Computed values

We ran LDA on almandine (Fe$_{3}$Al$_{2}$Si$_{3}$O$_{12}$) and found that its rigidity modulus μ of the isotropic aggregate is 81.9 GPa, its isotropic Young's modulus is 214 GPa, its polycrystalline Poisson's ratio ν is 0.307, its C$_{11}$ is 299 GPa, its C$_{12}$ is 128 GPa and its C$_{13}$ is 128 GPa. In experiments on it, the shear modulus is 95.2 GPa (almandine garnet), the Young's modulus is 241.8 GPa (almandine), the Poisson's ratio is 0.27 (almandine), the C11 is 304.8 GPa (almandine garnet, single crystal, 293 K, natural garnet) and the C12 is 112.3 GPa (almandine garnet, single crystal, 293 K, natural garnet).
When hexagonal Bi$_{3}$(TeO$_{6}$)(BO$_{3}$) in No. 173 is calculated with B3LYP, the calculated minimum direct band gap is 4.62 eV.
We ran MACE-MPA-0 (a learned potential that was trained on PBE), at its own relaxed structure and not DFT's on B2 nickel monoaluminide and found that its formation energy from the elements is -0.7 eV per atom. Measurements on it find a formation enthalpy of -28.1 kcal/mol (298 K).
We ran optB86b-vdW on orthorhombic holmium cobaltite in No. 62 and found that its lattice parameter a is 5.465 Å, its b is 7.326 Å and its lattice constant c is 5.078 Å. In the lab, HoCoO3 (Pnma) shows a = 5.416, b = 7.375, c = 5.144 Å (diffraction, on the paper's own axes).
We ran r2SCAN0 on kotoite-type magnesium orthoborate and found that its high-frequency dielectric constant is 2.63.
When alpha-titanium in No. 194 is calculated with BEEF-vdW, the rigidity modulus μ of the isotropic aggregate is 47.9 GPa, the isotropic Young's modulus is 126 GPa, the polycrystalline Poisson's ratio ν is 0.316, the C$_{11}$ is 180 GPa, the C$_{12}$ is 83.4 GPa and the C$_{13}$ is 77.3 GPa. Measurements on Ti (P63/mmc) find a shear modulus of 45 GPa, a Young's modulus of 105 GPa (α, commercially pure), a Poisson's ratio of 0.35 (298 K), a C11 of 162.4 GPa (α, hexagonal close-packed, single crystal, 298 K, adiabatic), a C12 of 92 GPa (α, hexagonal close-packed, single crystal, 298 K, adiabatic) and a C13 of 69 GPa (hcp).
When sulvanite Cu$_{3}$VS$_{4}$ is calculated with B3LYP, the highest Γ phonon frequency (with NAC) is 458 cm^-1.
We ran r2SCAN0 on monoclinic Zn$_{2}$MoO$_{4}$(SeO$_{3}$) in No. 4 (on the r2SCAN structure) and found that its calculated minimum direct band gap is 6.33 eV.